DFT results

Task: estimate the MACE-MPA-0 (machine-learned potential) result for NaPdPS4 (space group No. 140).
Answer: volume 24.5 Å³ per atom
Experimentally, it has a volume of 23.33 Å³/atom (diffraction).